Simulation summary

PBEsol gives SnGaCuSe₄ (space group No. 82) an average volume per atom of 24.3 Å3/atom.

LDA gives hexagonal ZnSe ([112̄0] axis strained uniaxially by -3%) an average volume per atom of 21.5 Å3/atom. As measured, unstrained ZnSe (P63mc) has a volume of 22.39 Å³/atom (diffraction).

LDA predicts that MgZnMo2O8 (space group P2) has an average volume per atom of 10.5 Å3/atom.

r2SCAN predicts that VNb₂Ta₂N₅ (space group No. 187) has an average volume per atom of 10.4 Å3/atom.

MACE-MPA-0 (machine-learned potential) gives Co2CuIn (space group P4/mmm) (remark: doubtful: it relaxed to a cell whose proportions differ from the given one's by over 8%) an average volume per atom of 13.5 Å3/atom.

LDA gives Ni (space group Fm-3m) (+0.5% biaxial strain in the (110) plane) an average volume per atom of 10.1 Å3/atom. As measured, unstrained Ni (Fm-3m) has a volume of 10.94 Å³/atom (diffraction).

HSE06 gives CoV₃ (space group No. 223) (+1% isotropic strain within the (110) plane) an average volume per atom of 12.2 Å3/atom.

r2SCAN gives rosiaite-type NiSb2O6 (space group P-31m) an average volume per atom of 11.4 Å3/atom.

SevenNet-l3i5 (machine-learned potential) gives HgSnS₂ (space group No. 156) (at 2 GPa) an average volume per atom of 28.4 Å3/atom.

PET-OMat-S (machine-learned potential) gives InMn₅ (space group No. 65) an average volume per atom of 13.0 Å3/atom.

PBEsol predicts that Zn₂MgO₃ (space group No. 156) has an average volume per atom of 11.9 Å3/atom.

HSE06 gives Ti₃C₂ (space group No. 164) an average volume per atom of 11.9 Å3/atom.

r2SCAN gives Al₂GaIn₃N₆ (space group No. 8) an average volume per atom of 13.0 Å3/atom.

HSE06+D3 predicts that CClN (space group I4mm) (at 4.5 GPa) has an average volume per atom of 17.9 Å3/atom. Experiment gives CClN (Pmmn) at ambient pressure a volume of 21.63 Å³/atom (diffraction).

SOGGA predicts that CoPdNi (space group Imm2) (+1.6% biaxial strain in the (001) plane) has an average volume per atom of 12.0 Å3/atom.

r2SCAN gives CoMo₇ (space group No. 166) (remark: not the ground state) an average volume per atom of 15.2 Å3/atom.

PBEsol predicts that β-GaCuO₂ ([001] axis strained uniaxially by -0.8%) has an average volume per atom of 11.6 Å3/atom. Experimentally, unstrained GaCuO2 (Pna21) has a volume of 11.90 Å³/atom (293 K, diffraction).

PBEsol predicts that AuFe (space group No. 166) (spin polarization neglected) has an average volume per atom of 13.7 Å3/atom.

r2SCAN gives TiCaGe₂O₇ (space group No. 5) an average volume per atom of 12.4 Å3/atom.

PBEsol gives PtPd₃CoCu₅ (space group No. 25) an average volume per atom of 12.7 Å3/atom.

PET-OMAD-S (machine-learned potential) predicts that HfWO5 (space group C2/m) (+0.5% uniaxial strain along [001]) has an average volume per atom of 14.0 Å3/atom.

MS1 gives InGa2BSb4 (space group R3m) an average volume per atom of 27.6 Å3/atom.

LDA predicts that Cu₂Ru (space group No. 63) has an average volume per atom of 11.9 Å3/atom.

vdW-DF2 predicts that PtS2 (space group R-3m) (at 6 GPa) has an average volume per atom of 21.2 Å3/atom. Measurements on PtS2 (P-3m1) at ambient pressure find a volume of 18.26 Å³/atom (diffraction).

r2SCAN predicts that Sn₅S₂SeTe₂ (space group No. 107) has an average volume per atom of 29.2 Å3/atom.

HSE06 predicts that NiTa₂TiSi₄ (space group No. 25) has an average volume per atom of 14.5 Å3/atom.

CHGNet 0.3.0 (machine-learned potential) predicts that Rh₂CoFe₅ (space group No. 139) has an average volume per atom of 12.6 Å3/atom.

PET-OMAD-S (machine-learned potential) predicts that Pt₈La₂P (space group No. 38) ([100] axis strained uniaxially by +0.8%) has an average volume per atom of 18.4 Å3/atom.

HSE06 predicts that Cd₃Be₂SSe₄ (space group No. 119) (+3% isotropic strain within the (001) plane) has an average volume per atom of 23.6 Å3/atom.

r2SCAN predicts that Pb₅SSe₄ (space group No. 87) has an average volume per atom of 28.9 Å3/atom.

MACE-MPA-0 (machine-learned potential) gives Hg₃SnSe₄ (space group No. 121) an average volume per atom of 33.3 Å3/atom.

MACE-MPA-0 (machine-learned potential) gives NbGeC₂ (space group No. 156) (+2% isotropic strain within the (0001) plane) an average volume per atom of 13.5 Å3/atom.